formula; space group; system; experimental value; method; remark; result
MoAgNa2Cl6; P-31c, No. 163; -; -; r²SCAN+rVV10; -; atomic volume 24.0 Å^3/atom
CaSc2O4; Cmcm; (130) surface; -; DFT-r2SCAN; -; r2SCAN molecular adsorption energy of CH4 -0.14 eV
KBa6Sr8GdO32; P1, No. 1; -; -; DFT-r2SCAN; -; atomic volume 15.4 Å^3/atom
TaLa3SeS6; P6_3, No. 173; -; -; DFT-r2SCAN; -; ΔEf -2.01 eV/atom
ReGe2; C2/m; -; ReGe2 (phase not stated): formation enthalpy -8.37 kJ/mol (vapor-tension measurements); DFT (LDA); -; ΔEf -0.05 eV/atom
Nb6Lu6C11; C2/m, No. 12; -; -; DFT-r2SCAN; -; calculated energy band gap 0.00 eV
Ge2As2O7; P-1, No. 2; -; -; DFT-r2SCAN; -; "mass per unit volume 3.86 g cm⁻³; E_hull (compound itself excluded from the hull) 76 meV atom⁻¹; atomization energy per atom 4.53 eV/atom"
In4Bi2S9; P2_1/m, No. 11; -; -; G0W0 with spin-orbit coupling; -; calculated energy band gap 2.29 eV
Al23U8; P4/mmm, No. 123; NM calculation; -; DFT-r2SCAN; -; atomic volume 19.3 Å^3/atom
PbSe; Cmcm, No. 63; (010) surface; PbSe (Fm-3m): electron affinity 4.2 eV; r²SCAN+rVV10; the crystal distorts in a learned potential; "depth of the conduction band minimum below the vacuum level in semilocal DFT 3.50 eV; semi-local DFT ionization potential (IP) 4.53 eV"
Ta5W17GeAs; I4mm; -; -; DFT-r2SCAN; -; "mass per unit volume 17.45 g cm⁻³; E_hull (compound itself excluded from the hull) 72 meV atom⁻¹; atomization energy per atom 7.65 eV/atom; density of states at the Fermi level 0.42 per eV per atom"
AlGaLi2Te4; I-4, No. 82; -; -; derived from HSE06+D3, and from the study of doping limits (r²SCAN, against HSE06's band edges); -; energy difference between the n-type and p-type doping limits 1.49 eV
ScHf2Ge4VSe12; C2; -; -; r²SCAN+rVV10; -; magnetization M 0.00 Bohr magnetons per atom
Al22Co7O40; C2, No. 5; -; -; DFT-HSE06; -; calculated lowest direct bandgap 5.04 eV
Ag2Ga2Te3S; C2; (30-1) surface; -; r²SCAN+rVV10; -; surface energy γ 0.46 J/m²
CuF2; Pnnm, No. 58; -; -; DFT-HSE06; -; calculated lowest direct bandgap 4.52 eV
MoSi; P4/nmm, No. 129; (110) surface, slab: large; -; learned potential, on a structure that it relaxed and DFT didn't; -; "E_ads(C) from an ML potential on its own relaxed geometry without DFT relaxation 1.67 eV; E_ads(O) from an ML potential on its own relaxed geometry without DFT relaxation -0.79 eV; E_ads(C) − E_ads(O) from an MLIP (MLIP-relaxed structure, no DFT relaxation) 2.46 eV"
Ac2CoSi; R3m; -; -; r²SCAN+rVV10; -; ΔEf -0.34 eV/atom
Mo5In2O10; P-1, No. 2; -; -; DFT-r2SCAN; -; ΔEf -1.77 eV/atom
SnCuNi2; Fm-3m, No. 225; -; -; DFT-HSE06; -; ΔEf -0.17 eV/atom
Ni2HfSi2; I4/mmm, No. 139; (116) surface, NM calculation; -; DFT-r2SCAN; -; surface energy γ 2.02 J/m²
HfAs2O7; P2_1, No. 4; (001) surface; -; DFT-r2SCAN; -; surface energy γ 0.75 J/m²
Li2MnSc2O5; C2/m; -; -; r²SCAN+U; -; ΔEf -3.02 eV/atom
TbPtGe; Pnma; -; -; DFT-r2SCAN; -; "G 59 GPa; elastic modulus 153 GPa"
CsHf11Bi3; C2/m; -; -; r²SCAN+rVV10; -; ΔEf -0.17 eV/atom
Ti3O3N2; C2/m; Al on Ti's site; -; r²SCAN, against HSE06's band edges; -; "donor level below the CBM 1.48 eV; acceptor level position above Ev 1.43 eV; trap depth of the deepest defect level, relative to the nearest band edge 1.43 eV"
Ti8O15; Cmm2, No. 35; -; Ti8O15 (P-1): volume 10.51 Å³/atom (diffraction); DFT-r2SCAN; -; atomic volume 11.8 Å^3/atom
IrFeSc4CsTe2; P4/mmm, No. 123; -; -; DFT-PBEsol; -; atomic volume 25.2 Å^3/atom
WBeN2; P6_3mc, No. 186; -; -; DFT-r2SCAN; -; "G 195 GPa; elastic modulus 483 GPa"
Ni7Sr14O27; P3, No. 143; -; -; DFT-r2SCAN; the magnetic order is undecided; magnetization M 0.04 Bohr magnetons per atom
IrAlCl6; C2, No. 5; -; -; DFT-r2SCAN; -; ε_elec from r2SCAN 3.71
Zn3CdP8; C2, No. 5; -; -; r²SCAN+rVV10; -; "mass per unit volume 3.79 g cm⁻³; E_hull (compound itself excluded from the hull) 7 meV atom⁻¹; atomization energy per atom 3.17 eV/atom"